Calculated properties

DFT-r2SCAN predicts that a neutral Mo vacancy (site 1 of 2) in δ-MoN (space group P63mc) (32-atom cell, N-rich) has a defect formation energy of -0.05 eV.
BKS (force field) gives moganite (SiO₂) (remark: doubtful) a V/N of 12.1 Å³/atom. When it is measured, the volume is 12.67 Å³/atom (298 K, diffraction).
PW91 gives InGa2AlO6 (space group R3) a computed largest eigenvalue gap in the neighborhood of the Fermi level of 2.741 eV and a computed occupied-unoccupied gap of 2.741 eV.
DFT-PBEsol predicts that a (010) slab of MoHfSi (space group No. 62) (film thickness 6.9 Å) has a mean distance to the closest neighbouring atom of 2.554 Å, a film thickness t from the outermost nuclear positions of 5.461 Å and a shortest nearest-neighbor distance of 2.482 Å.
DFT-PBE predicts that the (10-11) surface of Ni2Cu3 (space group R-3m) (4.3 Å film) has an electron work function of 4.78 eV.
SevenNet-l3i5 (machine-learned potential) gives the neutral germanium vacancy (V_Ge) in rhombohedral GeTe (supercell of 32 atoms, under tellurium-rich conditions) a defect formation energy of 0.05 eV.
DFT-r2SCAN gives ordered PbZr₀.₅Hf₀.₅O₃ (space group No. 160) a V/N of 14.5 Å³/atom.
DFT-PBE gives NiAs-type BiNi a density of states within about 0.2 eV of the Fermi energy of 0.659 states/eV per atom and an average Fermi velocity of 5.882 10⁵ m/s.
DFT (LDA) predicts that Pt₂Ni₂FeY (space group No. 38) has a computed electronic band gap of 0.00 eV.
PET-MAD-S 1.6+D3(BJ) (machine-learned potential) gives α-MgH₂ a V/N of 9.8 Å³/atom. Experimentally, it has a volume of 10.27 Å³/atom (diffraction).
DFT-PBE predicts that GeSiN₂O (space group No. 9) has an average electron effective mass of 0.44 m0.
DFT-r2SCAN predicts that a (101̄0) slab of Al₅Mo (space group No. 182) (film thickness 12.7 Å) has an electron work function of 4.10 eV.
SCAN predicts that P substituting for S in a sheet of MoSTe (14.3% P) (remark: doubtful) has an electron affinity (EA) of 4.17 eV.
DFT-PBEsol predicts that ordered Na₀.₂₅Li₀.₇₅NbO₃ (space group No. 5) has an orientationally averaged electronic relative permittivity ε_r,∞ of 4.155 and a long-wavelength refractive index n_∞ averaged over polarisation directions of 2.038.
DFT (LDA) gives a (112̄0) slab of AlB2-type HfB₂ (film thickness 6.3 Å) an electron work function of 4.51 eV. Experiment gives HfB2 (P6/mmm) a work function of 3.5 eV (thermionic emission).
DFT-HSE06 gives F substituting for O in anti-CdCl2-type Cs2O (space group R-3m) (under +2% of biaxial strain in the (0001) plane, 8.33% F) a maximum site-projected spin moment of 0.003 μ_B.
DFT-PBEsol predicts that AlAg (space group No. 166) has a unit cell dimension a of 2.918 Å and a cell length c of 13.17 Å.
DFT-PBEsol predicts that the neutral germanium vacancy (V_Ge) (site 2 of 9) in ordered Ge₀.₉Si₀.₁ (space group No. 160) (30-atom simulation cell) has a computed occupied-unoccupied gap of 0.000 eV.
WC gives a (100) slab of Al₂CuCoRu₂ (space group No. 65) (film thickness 8.2 Å) a density of states within about 0.2 eV of the Fermi energy of 1.108 states/eV per atom, a spin polarization near E_F of -33.61 % and a maximum site-projected spin moment of 1.430 μ_B.
DFT-PBEsol predicts that Sc₂Sr₂CAs₂ (space group No. 187) has a density of states within about 0.4 eV of the Fermi energy of 0.362 states/eV per atom.
DFT-PBE predicts that a (100) slab of MoW₂Si₆ (space group No. 12) (film thickness 11.8 Å) has a density of states within about 0.2 eV of the Fermi energy of 0.352 states/eV per atom.
PBE0@PBE gives a 2D sheet of ordered SnS₀.₅Se₁.₅ (space group No. 11) (3-layer-thick film) a computed lowest direct bandgap of 2.228 eV.
DFT-PBEsol gives a (112̄0) slab of ordered Sc₀.₅Ga₀.₅N (space group No. 156) (film thickness 10.1 Å) a computed lowest direct bandgap of 1.953 eV.
HSE06@PBE predicts that the neutral selenium vacancy (V_Se) in PbBaSSe (space group No. 160) (28-atom simulation cell) has a computed largest eigenvalue gap in the neighborhood of the Fermi level of 1.543 eV and a computed occupied-unoccupied gap of 1.543 eV.
MEAM (force field) predicts that B2 AlNi (space group No. 221) has a B_0 of 159 GPa. Experiment gives it a bulk modulus of 166 GPa.
DFT (LDA) predicts that a (110) slab of GaSb (film thickness 8.6 Å) has an IP of 4.70 eV. Experimentally, it has an ionisation energy of 4.91 eV ((110) face).
DFT-r2SCAN gives a (0001)-oriented film of Co₃Ta (ca. 10 Å thick) a magnetic moment of 0.56 Bohr magnetons per atom.
DFT (LDA) predicts that a (001) slab of rutile HfO₂ (space group No. 136) (film thickness 6.4 Å) has a γ_surf of 1.94 J m⁻².
DFT-PBEsol predicts that ordered K₀.₅Rb₁.₅FCl (space group No. 6) (remark: doubtful: it includes the strain energy of another functional's geometry) has a mixing energy relative to Rb₂FCl and K₂FCl in the Pma2 structure of 9.332 meV per atom.
DFT-PBE predicts that Cr2CO (space group P-6m2) (remark: doubtful) has a Debye temperature from elastic constants of 779.3 K.
DFT-PBE predicts that a (101̄0) slab of ordered Na₀.₇₅Li₀.₂₅I (space group No. 166) (film thickness 6.5 Å) has an IP of 4.37 eV.
SevenNet-l3i5+D3(BJ) (machine-learned potential) predicts that sulfur-site chlorine (Cl_S) (site 2 of 3) in SnHfS₃Se (space group No. 156) (1/12 substitution) has a substitutional energy of -0.40 eV.